When PtAu5 (space group C2/m) (at 4 GPa) is calculated with r2SCAN, the density of states within about 0.2 eV of the Fermi level is 0.319 states/eV per atom.
We ran HSE06 on ε-Mn and found that its volume is 10.1 Å³/atom. When Mn (I-43m) is measured, the volume is 12.20 Å³/atom (diffraction).
We ran SCAN+rVV10 on Mg2ZrRh4In (space group P4/mmm) and found that its calculated band gap is 0.00 eV.
When In3Sn (space group Pmmn, No. 59) is calculated with rev-vdW-DF2 (remark: doubtful), the density of states within about 0.2 eV of the Fermi level is 0.449 states/eV per atom.
We ran r2SCAN on CaY2F8 (space group C2/m, No. 12) (remark: without LO-TO splitting) and found that its top optical phonon is 531 cm-1.
When Al4PN2Sb (space group Pm) is calculated with SevenNet-0 (machine-learned potential), the bulk modulus is 90 GPa.
We ran LDA on Ti2InN (space group P63/mmc, No. 194) and found that its density of states within about 0.2 eV of the Fermi level is 0.565 states/eV per atom.
We ran SevenNet-0 (machine-learned potential) on ScTaP2 (space group P4/mmm) (remark: without LO-TO splitting) and found that its top optical phonon is 327 cm-1.
We ran r2SCAN on Zr2Si (space group I4/mcm, No. 140) (+1.6% (001) biaxial strain) (remark: without LO-TO splitting) and found that its top optical phonon is 323 cm-1.
When WReS3Se (space group P3m1, No. 156) is calculated with vdW-DF3-opt1, the density of states within about 0.2 eV of the Fermi level is 0.425 states/eV per atom.
When Al4Si (space group I4/m, No. 87) is calculated with LDA, the volume is 15.2 Å³/atom.
We ran PBEsol on ScAgSe2 (space group P-421m, No. 113) and found that its bulk modulus is 68 GPa.
We ran SCAN+rVV10 on Ba3Be3As2PH3 (space group R3, No. 146) and found that its energy of formation is -0.83 eV/atom.
When Mg4RhAg (space group P4/mmm) is calculated with PET-OMAD-S (machine-learned potential), the volume is 17.7 Å³/atom.
When AgAlTe2 (space group I-42d, No. 122) (-1.6% [110] uniaxial strain) is calculated with r2SCAN, the static permittivity is 9.5.
We ran r2SCAN on BaSrPt2As2 (space group P-3m1) and found that its density of states within about 0.2 eV of the Fermi level is 0.651 states/eV per atom, its Drude plasma energy (mean over directions) is 4.559 eV, its Drude plasma energy (in the basal plane) is 5.507 eV, its Drude plasma energy (along c) is 1.302 eV, its resistivity times mean free path, ρλ (mean over directions) is 15.22 10⁻¹⁶ Ω m² and its resistivity times mean free path, ρλ (in the basal plane) is 10.98 10⁻¹⁶ Ω m².
When Tl2PbI4 (space group C2/m, No. 12) is calculated with evGW@r2SCAN, the calculated band gap is 3.34 eV.
We ran PET-MAD-S 1.6 (machine-learned potential) on ordered W2Al0.75Ga0.25 (space group Immm, No. 71) and found that its shear modulus (Hill average) is 107.0 GPa, its Young's modulus (Hill average) is 273.0 GPa, its highest zone-centre vibration of the computed cell is 329.8 cm⁻¹, its energy of mixing from W2Al and W2Ga in the I4/mmm structure is -1.574 meV/atom, its Poisson's ratio (Hill average) is 0.276 and its longitudinal speed of sound in a polycrystal is 4.887 km/s.
When Nb3V2Cr (space group Cmmm, No. 65) (+3.6% (001) biaxial strain, out-of-plane dimension fixed) is calculated with rMS-RPBEl (remark: doubtful: it relaxed to a cell whose proportions differ from the given one's by over 8%), the density of states within about 0.2 eV of the Fermi level is 1.626 states/eV per atom, the energy relative to the unstrained cell is 46.04 meV/atom and the mean in-plane stress, positive in tension is 12.42 GPa.
We ran r2SCAN+rVV10 on Sc3AlSi2 (space group Immm, No. 71) and found that its energy of formation is -0.76 eV/atom.
When Ba2Cu (space group Amm2) is calculated with PBEsol, the energy of formation is 0.11 eV/atom.
We ran HSE06 on CdTe5 (space group P2/m, No. 10) (at the lattice parameters of MnTe5) and found that its calculated band gap is 0.00 eV.
When LaYHgZn (space group F-43m, No. 216) is calculated with PBEsol, the energy of formation is -0.41 eV/atom.
We ran PBEsol on Sr4Zn (space group Pm-3m, No. 221) and found that its lowest optical phonon at the zone centre (negative if imaginary) is 35.61 cm⁻¹, its electron-phonon coupling constant λ is 0.589 and its electrons' mean free path at 300 K is 5.944 nm.
When TiAuAl (space group Immm) is calculated with HSE06, the density of states within about 0.2 eV of the Fermi level is 0.625 states/eV per atom.
When ordered In0.5Al0.5Sb (space group P3m1, No. 156) (-1.5% (0001) biaxial strain) is calculated with HSE06, the calculated smallest direct gap is 1.093 eV.
We ran optPBE-vdW on ZrSe5 (space group Cmcm) (-2.4% uniaxial strain along [001]) (remark: without LO-TO splitting) and found that its top optical phonon is 289 cm-1.
We ran r2SCAN+rVV10 on SnSb4Te7 (space group P-3m1) (remark: doubtful: the gap is so narrow that the bands may be inverted) and found that its hole mass (harmonic mean over directions) is 0.069 m_e.
We ran HSE12s on W3VCN (space group Imm2, No. 44) (+1.5% (010) biaxial strain) and found that its volume is 11.8 Å³/atom.
We ran bond-order (force field) on wurtzite CdSe (space group P63mc, No. 186) and found that its volume is 27.6 Å³/atom. Measurements on CdSe (P63mc) find a volume of 28.05 Å³/atom (diffraction).
We ran LDA on L12 HfPt3 (space group Pm-3m, No. 221) and found that its lowest optical phonon at the zone centre (negative if imaginary) is 118.9 cm⁻¹.
When Ba2HfZrSi2O10 (space group P-1, No. 2) is calculated with PBEsol, the mean electronic relative permittivity is 3.800 and the long-wavelength refractive index (mean over directions) is 1.949.